Simulation summary

When defect chalcopyrite HgIn2Se4 is calculated with PBE0, the computed band gap is 2.09 eV. Measurements on it find a band gap of 1.45 eV.